Computed values

According to r2SCANh, AlNi2Na3O6 (C2/m) has an E_g (r2SCANh) of 1.67 eV and an E_g,dir − E_g (r2SCANh) of 0.12 eV.

At the r2SCANh level, VTi2FeO7 (P-1) shows an E_g (r2SCANh) of 1.36 eV and an E_g,dir − E_g (r2SCANh) of 0.00 eV.

According to r2SCANh, Li2MnCl4 (Cmmm) has an E_g (r2SCANh) of 4.49 eV and an E_g,dir − E_g (r2SCANh) of 0.00 eV.

At the r2SCANh level, WCl4 (Fdd2) shows an E_g (r2SCANh) of 1.08 eV.

At the r2SCANh level, Fe2O5P (C2/c) shows an E_g (r2SCANh) of 0.35 eV.

At the r2SCANh level, CoSi2O5 (P21) shows an E_g (r2SCANh) of 4.06 eV and an E_g,dir − E_g (r2SCANh) of 0.03 eV.

According to r2SCANh, K2Pd3Se4 (Fmmm) has an E_g (r2SCANh) of 1.42 eV.

According to r2SCANh, FeLi2O3 (Cc) has an E_g (r2SCANh) of 1.36 eV and an E_g,dir − E_g (r2SCANh) of 0.03 eV.

According to r2SCANh, rhombohedral CrCl3 (R-3) has an E_g (r2SCANh) of 3.55 eV and an E_g,dir − E_g (r2SCANh) of 0.06 eV. As measured, CrCl3 (R-3) has an optical gap of 1.76 eV (single crystal, low-temperature absorbance).

At the r2SCANh level, Fe3Cu5S6Cl2 (I-43m) shows an E_g (r2SCANh) of 1.45 eV and an E_g,dir − E_g (r2SCANh) of 0.00 eV.

At the r2SCANh level, MnB2O4 (C2/c) shows an E_g (r2SCANh) of 5.22 eV and an E_g,dir − E_g (r2SCANh) of 0.00 eV.

At the r2SCANh level, K6TiTe4 (P63mc) shows an E_g (r2SCANh) of 1.40 eV and an E_g,dir − E_g (r2SCANh) of 0.04 eV.

According to r2SCANh, layered Li2MnO3 (C2/m) has an E_g (r2SCANh) of 3.81 eV and an E_g,dir − E_g (r2SCANh) of 0.06 eV. As measured, it has an optical gap of 2.03 eV (roughly, at an unstated temperature, from the optical absorption edge).

According to r2SCANh, Cs2CoCl5 (P4/mmm) has an E_g (r2SCANh) of 1.66 eV and an E_g,dir − E_g (r2SCANh) of 0.03 eV.

According to r2SCANh, AlMnF5 (Cmcm) has an E_g (r2SCANh) of 5.44 eV and an E_g,dir − E_g (r2SCANh) of 0.00 eV.

According to r2SCANh, tetragonal spinel V2MnO4 (I41/a) has an E_g (r2SCANh) of 2.08 eV and an E_g,dir − E_g (r2SCANh) of 0.02 eV.